Formula  Space group  Case  Theory  Remark  Result  lab value
WSeTe  -  isolated sheet, uniaxial Δa/a_0 = +0.75%, with a the shortest lattice vector  Stillinger-Weber (force field)  -  strain energy per atom 0.615 meV/atom; uniaxial membrane stress (negative in compression) 0.766 N/m  -
MnZnTe₂ (manganese zinc telluride)  R3m, rhombohedral  -  PBE  not the ground state; doubtful: it includes the strain energy of another functional's geometry  E_form -0.24 eV atom⁻¹  -
WC-type MoN  P-6m2  -  TPSS  -  computed E_gap 0.00 eV  MoN (phase not stated): band gap 0 eV (a metal, no gap)
CaCo₂O₄ (calcium cobalt oxide)  Cmcm, orthorhombic  -  LDA  doubtful: the gap is so narrow that the bands may be crossed or inverted  computed minimum direct band gap 0.142 eV  -
HfTi4N5  I4/m  +1% uniaxial strain along [001]  r²SCAN  -  average transverse strain -0.174 %  -
CsBr  P63/mmc  -  PBEsol  -  computed minimum direct band gap 4.162 eV  CsBr (Pm-3m): band gap 7.3 eV
GaN  P63/mmc  at 2 GPa  GW (G₀W₀@PBE)  -  computed E_gap 2.23 eV  GaN (wurtzite, P63mc) at ambient pressure: band gap 3.5 eV (300 K)
Ca₃Mn₂Ga₂ intermetallic  Pbcm, orthorhombic  -  PBE  -  highest spin magnetic moment among all atomic sites 3.390 Bohr magnetons  -
BaAl₂ZrO₆ (barium aluminum zirconium oxide)  Imm2, orthorhombic  -  rigid-ion Morse (force field)  -  minimum optical phonon frequency ω_min at the Γ point (imaginary modes negative) -178.6 cm^-1  -
CSiO4  P-6m2  -  r²SCAN+D3(BJ)  -  E_form -1.75 eV atom⁻¹  -
WZ gallium monoarsenide  -  +3.6% axial strain in the [11-20] direction  r²SCAN  without LO-TO splitting  highest Γ-point phonon frequency 263 cm^-1  GaAs (P63mc): highest zone-centre phonon 267 cm⁻¹ (nanostructure, Raman scattering at room temperature)
MoVS2Se2  P-6m2  +0.75% biaxial strain in the (0001) plane  PBE+D3(BJ)  -  atomic volume 18.2 Å³/atom  -
SiGeO4  P21  -  PBE+D3  doubtful: it includes the strain energy of another functional's geometry  E_form -2.12 eV atom⁻¹  -
ordered AlP₀.₅As₀.₅  R3m, rhombohedral  -  PBE  -  harmonic average of the effective mass of holes over crystal directions 0.278 m₀; Voigt–Reuss–Hill shear modulus 43.33 GPa; Hill-averaged Young's modulus 108.9 GPa; C11 140.3 GPa; C12 46.05 GPa  -
InAl₂ intermetallic  I4/mmm, tetragonal  -  PBEsol  -  density of states N(E) averaged over approximately E_F ± 0.2 eV 0.389 states/eV per atom; mean Fermi velocity ⟨v_F⟩ 12.64 10⁵ m/s  -
ZnSe  P63/mmc  -  PBE+D4  -  atomic volume 18.8 Å³/atom  ZnSe (F-43m): volume 22.55 Å³/atom (diffraction)
La₃NbO₇ (lanthanum niobium oxide)  Cmcm, orthorhombic  -  PBE  -  computed minimum direct band gap 3.060 eV  -
ordered PbSe₀.₈Te₀.₂  C2/m, monoclinic  external pressure of 0.5 GPa  PET-MAD-S 1.6 (machine-learned potential)  -  atomic volume 30.4 Å³/atom  -
MgCdSn₂O₆ (magnesium cadmium tin oxide)  R3, rhombohedral  -  PBE  -  atomic volume 12.6 Å³/atom  -
manganese metatitanate (MnTiO₃)  R3c, rhombohedral  -  PET-OMat-S (machine-learned potential)  -  atomic volume 11.1 Å³/atom  MnTiO3 (R-3): volume 10.89 Å³/atom (diffraction)
Sn₃S₄Se₂  -  isolated sheet, strained +0.5% along both in-plane axes  PBEsol  doubtful  ionization potential 6.17 eV  -
Sn₂Si₃Ge₄C  P3m1, trigonal  external pressure of 8 GPa  r²SCAN  -  computed E_gap 0.00 eV  -
Ba3Ru2O7  I4/mmm  -  PBEsol  -  calculated density 7.106 g/cc; average nearest-neighbor distance ⟨d_NN⟩ 2.186 Å; cell length a 4.001 Å; c-axis lattice parameter 21.20 Å; average distance from the Ba site to its first coordination shell 2.801 Å  -
Ga5AlP6  Cm  +0.75% shear strain between [001] and [010]  PBEsol  -  harmonic average of the effective mass of holes over crystal directions 0.220 m₀; strain energy per atom 0.231 meV/atom; shear stress τ 0.435 GPa  -
MoCrS₂Se₂  P3m1, trigonal  (0001) in-plane biaxial strain of -2.4%  rev-vdW-DF2  -  atomic volume 17.9 Å³/atom  -
germanium (Ge)  -  isolated sheet  LDA  doubtful  density of states N(E) averaged over approximately E_F ± 0.2 eV 0.101 states/eV per atom  -
Ga₂Al₃P₂As₃  Imm2, orthorhombic  (100) in-plane biaxial strain of -2%  HSE06@PBE  -  computed E_gap 1.85 eV  -
theta-aluminum(III) oxide  -  +1.6% axial strain in the [010] direction  PET-OMat-S (machine-learned potential)  -  atomic volume 9.7 Å³/atom  unstrained Al2O3 (C2/m): volume 9.37 Å³/atom (diffraction)
Sc₃SbSe₆  -  isolated sheet  PBE  doubtful  ionization potential 6.48 eV  -
ScVNi₂ intermetallic  P4/mmm, tetragonal  -  LDA  doubtful: it includes the strain energy of another functional's geometry  E_form -0.22 eV atom⁻¹  -
ordered Ta₁.₅Nb₀.₅O₅  Amm2, orthorhombic  (001) in-plane biaxial strain of -1.6%  PBEsol  -  strain energy per atom 4.950 meV/atom; avg. in-plane stress (+ = tension) -2.640 GPa  -
Hf₂MnCo intermetallic  P4/mmm, tetragonal  P4/mmm-ordered, unlike-pair fraction 67%  RPBE  doubtful: it includes the strain energy of another functional's geometry  energy difference ΔE with respect to the P4/mmm arrangement having 33% dissimilar-atom pairs 19.70 meV/atom  -